Computed values

Q: What does r2SCAN+rVV10 give for terbium cobalt scandium iodide (TbCoSc₆I₁₂) [#148] (remark: 4f moments left out)?
A: The net magnetization is 0.00 Bohr magnetons per atom.

Task: estimate the r2SCAN+rVV10 result for TiZnGa2 [P4/mmm].
Answer: net magnetization 0.00 Bohr magnetons per atom

Task: estimate the r2SCAN result for intermetallic Rh₂InAl [#123].
Answer: net magnetization 0.00 Bohr magnetons per atom

Q: What does r2SCAN+rVV10 give for RbK₂OCl [#127]?
A: The net magnetization is 0.00 Bohr magnetons per atom.

Q: What does r2SCAN+rVV10 give for sodium gold arsenide (Na₂AuAs) [#63]?
A: The net magnetization is 0.00 Bohr magnetons per atom.

Task: estimate the r2SCAN result for intermetallic YHgCd₂ [#63].
Answer: net magnetization 0.00 Bohr magnetons per atom

Task: estimate the r2SCAN+rVV10 result for InSbS₂ [#11].
Answer: net magnetization 0.00 Bohr magnetons per atom

Q: What does r2SCAN give for intermetallic Ta₄FeGa [#124]?
A: The net magnetization is 0.00 Bohr magnetons per atom.

Task: estimate the r2SCAN result for Zr6Mn7 [C2/m] (remark: the magnetic order is undecided).
Answer: net magnetization 0.53 Bohr magnetons per atom

Q: What does r2SCAN give for zirconium aluminum carbide (Zr₄AlC₂) [#63]?
A: The net magnetization is 0.00 Bohr magnetons per atom.

Q: What does r2SCAN give for Ba₁₂La₈ZrTi₇Nb₈O₆₀ [#156]?
A: The net magnetization is 0.00 Bohr magnetons per atom.

Q: What does r2SCANh give for gadolinium molybdenum oxide (Gd₂Mo₂O₇) [#227] (remark: the magnetic order is undecided)?
A: The net magnetization is 1.64 Bohr magnetons per atom.
When Gd2Mo2O7 (Fd-3m) is measured, the saturation moment per atom is 1.436 μB (cubic pyrochlore, powder, 2.5 K, magnetisation).

Q: What does r2SCAN give for intermetallic LaY [#160]?
A: The net magnetization is 0.07 Bohr magnetons per atom.

Task: estimate the r2SCAN result for lutetium aluminum oxide (Lu₃AlO₆) [#148].
Answer: net magnetization 0.00 Bohr magnetons per atom

Task: estimate the PBE0 result for thallium silver gold fluoride (TlAg₇Au₈F₃₂) [#97].
Answer: net magnetization 0.00 Bohr magnetons per atom

Q: What does r2SCAN give for radium strontium oxide (RaSrO₂) [#166]?
A: The net magnetization is 0.00 Bohr magnetons per atom.

Q: What does r2SCAN give for strontium copper germanide (Sr₃Cu₄Ge₄) [#71]?
A: The net magnetization is 0.00 Bohr magnetons per atom.

Q: What does r2SCAN give for holmium scandium rhodium boride (HoScRh₈B₈) [#115] (remark: 4f moments left out)?
A: The net magnetization is 0.00 Bohr magnetons per atom.

Q: What does r2SCAN give for lithium strontium aluminum fluoride (LiSAF)?
A: The net magnetization is 0.00 Bohr magnetons per atom.

Q: What does r2SCAN give for intermetallic Hf₂Pt₃Zn [#99]?
A: The net magnetization is 0.00 Bohr magnetons per atom.

Task: estimate the r2SCAN result for molybdenum mercury boride (Mo₅HgB₄) [#47].
Answer: net magnetization 0.00 Bohr magnetons per atom

Q: What does HSE06 give for actinium gallium oxide (AcGaO₃) [#221]?
A: The net magnetization is 0.00 Bohr magnetons per atom.

Task: estimate the r2SCAN result for intermetallic ScPd₆Sn [#123].
Answer: net magnetization 0.00 Bohr magnetons per atom

Q: What does HSE06 give for langasite-type calcium niobium gallium silicate?
A: The net magnetization is 0.00 Bohr magnetons per atom.